Computed values

Formula & Space group & System & Method & Remark & Result & measured \\
\hline
Ba2LaTaO6 & #148 & (0001) plane strained biaxially by +1.5% & DFT (PBE) & without LO-TO splitting & top zone-centre optical mode 732 cm⁻¹ & - \\
GaS & - & sheet & MACE-MPA-0 (machine-learned potential) & - & in-plane ⟨Y_2D⟩ 81.04 N/m & - \\
BaPbZr2O6 & P4/mmm & -1.6% uniaxial strain along [001] & DFT (PBEsol) & - & unit-cell edge length a 4.179 Å; c 8.189 Å; mass density 7.234 g cm⁻³; average distance from each atom to its closest neighbor 2.236 Å; shortest Zr–neighbor distance in the first coordination shell 2.028 Å; maximum distance from Zr to its first-shell neighbors 2.089 Å & - \\
NaInS2 & R-3m & - & DFT (PBEsol) & - & unit-cell edge length a 3.800 Å; c 19.89 Å; mass density 4.043 g cm⁻³; average distance from each atom to its closest neighbor 2.694 Å; shortest In–neighbor distance in the first coordination shell 2.634 Å; maximum distance from In to its first-shell neighbors 2.634 Å & a = 3.803, c = 19.89 Å (α-NaFeO2 type, X-ray diffraction) \\
ordered InP0.5As0.5 & #115 & (110) plane strained biaxially by -0.8% & DFT-LDA & - & minimum optical phonon frequency ω_min at the Γ point (imaginary modes negative) 55.60 cm⁻¹ & - \\
Ag4CuInSn2 & Pm & -3% biaxial strain in the (010) plane, other dimensions held & DFT (PBEsol) & doubtful & strain energy 19.84 meV atom⁻¹ & - \\
Mg5Ge3O8 & #8 & at 1 GPa & DFT-LDA & doubtful: the cell isn't fully relaxed & harmonic average of the effective mass of holes over crystal directions 2.310 m0 & - \\
WZ InP & - & - & DFT (PBE) & - & mean atomic volume 26 A^3/atom & InP (F-43m): volume 25.03 Å³/atom (diffraction) \\